Calculations on Rb2PdSe2 in Immm with evGW0@r2SCAN yield a computed smallest direct gap of 3.063 eV. Calculations on Ta3Mo4 in R-3m with PET-OMAD-S (machine-learned potential) yield a volume of 16 Å³/atom. Calculations on monoclinic Y2CoSn3 in Cm with r2SCAN meta-GGA yield a volume of 23 Å³/atom. Calculations on rhombohedral Zr2AlN in R3m (using the Zr2GaN cell parameters) with r2SCAN meta-GGA yield a density of states within about 0.2 eV of the Fermi level of 0.383 states/eV per atom, a mean Fermi velocity of 4.841 10⁵ m/s, a Drude plasma energy (mean over directions) of 4.072 eV, a Drude plasma energy (in the basal plane) of 4.491 eV, a Drude plasma energy (along c) of 3.067 eV and a resistivity times mean free path, ρλ (mean over directions) of 15.98 10⁻¹⁶ Ω m². Calculations on rhombohedral Ir4Ni in R-3m with vdW-DF2 yield a density of states within about 0.2 eV of the Fermi level of 1.184 states/eV per atom. With optB86b-vdW, we obtain for K2NiF4-type Ca2SiO4 (+2% isotropic strain within the (100) plane) a computed band gap of 4.3 eV. With r2SCAN meta-GGA, we obtain for half-Heusler ScAuSn a mean lattice thermal conductivity at 300 K of 10.67 W/(m K) and a mean lattice thermal conductivity at 300 K with a single isotope of each element of 10.77 W/(m K). In experiments on it, the thermal conductivity is 11 W/(m K) (polycrystal, 295 K, less the electrons' part, flash diffusivity with Dulong-Petit heat capacity). With r2SCAN meta-GGA, we obtain for Ca3SbBr3 in Pm-3m a static dielectric constant of 11. Calculations on rhombohedral YNiAuZn in R3m (+2.25% isotropic strain within the (0001) plane) with r2SCAN+SOC yield a density of states within about 0.2 eV of the Fermi level of 0.539 states/eV per atom, a mean Fermi velocity of 5.372 10⁵ m/s, an energy relative to the unstrained cell of 9.017 meV/atom and a mean in-plane stress, positive in tension of 3.456 GPa. Calculations on tetragonal Mn2CoAl in P4mm with HSE06 hybrid DFT (remark: doubtful: it relaxed to a cell whose proportions differ from the given one's by over 8%) yield a volume of 15 Å³/atom. Calculations on trigonal In4NAs3 in P3m1 (at 4.5 gigapascals) with GGA-PBEsol yield a density of states within about 0.2 eV of the Fermi level of 0.100 states/eV per atom. Calculations on orthorhombic PdPt5Ag2 in Immm (under uniaxial strain of +0.8% in the [001] direction) with HISS yield a computed band gap of 0.0 eV. With GGA-PBEsol, we obtain for Mg2HgZn3Se6 in P3m1 (remark: doubtful) a lattice thermal conductivity along the c axis at 300 K of 0.969 W/(m K). With RPA@r2SCAN, we obtain for tetragonal SrCdO2 in P4/mmm a formation energy of -1.9 eV/atom. With SevenNet-0 (machine-learned potential), we obtain for orthorhombic Mg2Zn3Se4Te in Imm2 a bulk modulus of 48 GPa. With GGA-PBEsol, we obtain for Al3SeS in P2/m a lowest optical phonon at the zone centre (negative if imaginary) of -98.46 cm⁻¹.